[DFT (LDA)] AlNaCs2Br5F (space group #107): atomic volume = 27.5 Å3/atom
[DFT-PBEsol] Cu3RhTi4 (space group #99): computed band-gap energy = 0.00 eV
[DFT-PBEsol] BaMoO4 (space group Cmcm) (remark: without LO-TO splitting): maximum zone-center phonon frequency (no LO-TO splitting) = 897 cm⁻¹ [observed: BaMoO4 (I41/a): highest zone-centre phonon 892 cm⁻¹ (spontaneous Raman)]
[AK13] Bi2Ba5OTe (space group #123): computed band-gap energy = 1.62 eV
[PET-OMat-S (machine-learned potential)] ordered Sc0.25Ga0.25Al0.5N (space group #156) (remark: without LO-TO splitting): maximum zone-center phonon frequency (no LO-TO splitting) = 750 cm⁻¹
[r2SCAN+D3(BJ)] CaClI (space group #12), +1.5% uniaxial strain parallel to [001]: strain energy = 0.783 meV atom⁻¹, σ (uniaxial, tension positive) = 0.484 GPa
[DFT (LDA)] Al2MgSe4 (space group #121), (001) biaxial strain, ε = +1.5%: ε(0) = 8.4
[DFT-PBEsol] ordered Hf0.25Zr0.75Pb2 (space group #8): mean Zr–neighbor distance (12 nearest neighbors) = 3.304 Å, mean Hf–neighbor distance (12 nearest neighbors) = 3.301 Å
[AM05] CuSrO6I (space group #149), +0.75% uniaxial strain parallel to [1-100]: largest local spin magnetic moment μ_spin = 0.826 μ_B, strain energy = -21.42 meV atom⁻¹, σ (uniaxial, tension positive) = 1.024 GPa
[DFT-HSE06] RhSrP (space group #187): mean density of states in a window of roughly ±0.2 eV centred on EF = 0.696 states/eV per atom, Hill shear modulus = 39.46 GPa, Young's modulus E in the Hill approximation = 103.6 GPa, elastic stiffness coefficient c11 = 185.3 GPa, elastic stiffness coefficient c12 = 99.98 GPa, elastic stiffness coefficient c13 = 47.89 GPa
[MACE-MPA-0 (machine-learned potential)] ordered AlAs0.5Sb0.5 (space group #122): bulk modulus K = 61 GPa
[DFT-HSE06] chalcopyrite cadmium germanium arsenide: E_f = -0.16 eV per atom [observed: formation enthalpy -64.8 kJ/mol]
[HSE06+D3(BJ)] Pt2HfSe5Te (space group #156), (0001) biaxial strain, ε = -2.4%: computed Eg^dir = 1.409 eV
[DFT-r2SCAN] InCdSbS (space group #8): mass density = 5.193 g cm⁻³, mean NN distance = 2.628 Å, mean In–neighbor distance (4 nearest neighbors) = 2.705 Å
[DFT-PBEsol] Pd2K4S5O (space group #8) (remark: doubtful): mean clamped-ion dielectric constant = 9.422, directionally averaged long-wavelength refractive index = 3.070
[DFT-HSE06] Zn2STe (space group P3m1), +3% uniaxial strain along [11-20], other dimensions held: mean NN distance = 2.462 Å, shortest bond length from Te to its first coordination sphere = 2.602 Å, longest Te–X distance (X = first-shell neighbor) = 2.670 Å
[PET-MAD-S 1.6 (machine-learned potential)] KFrI2 (space group #166), (0001) biaxial strain, ε = -3%: strain energy = 3.203 meV atom⁻¹, average in-plane normal stress (+ tensile, − compressive) = -0.350 GPa
[r2SCAN+SOC] ordered Sr2Zn0.5Mg0.5 (space group #123): atomic volume = 40.3 Å3/atom
[DFT-HSE06] AlSr3O (space group #221): mean density of states in a window of roughly ±0.2 eV centred on EF = 0.730 states/eV per atom
[DFT-PBEsol] NiAsSe (space group #31): mean density of states in a window of roughly ±0.2 eV centred on EF = 0.535 states/eV per atom
[DFT (LDA)] Ga3CaGe (space group #8): computed band-gap energy = 0.00 eV
[DFT-r2SCAN] LiLuSSe (space group #166): me* = 0.77 mₑ
[r2SCAN+D3(BJ)-ATM] GaAgFr2F6 (space group #225), (111) biaxial strain, ε = -1.5%: computed band-gap energy = 3.34 eV
[DFT-HSE06] Sc2EuO4I (space group #123): atomic volume = 16.5 Å3/atom
[DFT (LDA)] InCd2AgS4 (space group #121), (001) biaxial strain, ε = -3%: strain energy = 7.132 meV atom⁻¹, average in-plane normal stress (+ tensile, − compressive) = -1.616 GPa
[DFT-PBEsol] LiKTe (space group #187): Hill shear modulus = 12.49 GPa, Young's modulus E in the Hill approximation = 30.90 GPa, elastic stiffness coefficient c11 = 48.04 GPa, elastic stiffness coefficient c12 = 15.68 GPa, elastic stiffness coefficient c13 = 6.41 GPa
[r2SCAN+SOC] fcc gold: mean density of states in a window of roughly ±0.4 eV centred on EF = 0.281 states/eV per atom, isotropically averaged Drude plasma energy = 8.930 eV, ρ × λ (directional average) = 8.465 10⁻¹⁶ Ω m² [observed: plasma energy 9.1 eV (Drude model parameter)]
[HSE12s] SnIn2AgAu2 (space group #115), (001) biaxial strain, ε = -0.75%: mean density of states in a window of roughly ±0.2 eV centred on EF = 0.278 states/eV per atom, average in-plane normal stress (+ tensile, − compressive) = -0.606 GPa
[LC-ωPBE] Sn6STe5 (space group P-3m1), at 2 GPa: computed Eg^dir = 3.318 eV
[GFN1-xTB (tight binding)] AuTi7 (space group #123): bulk modulus K = 150 GPa
[CAM-B3LYP+SOC] ordered In0.5Ga1.5Se2Te (space group #8): computed band-gap energy = 3.92 eV
[DFT-r2SCAN] YFrSe2 (space group #166), ε = +1.6% along [11-20], all other strain components zero: wavenumber of the lowest-lying optical phonon at the Brillouin zone centre (negative if imaginary) = 45.83 cm⁻¹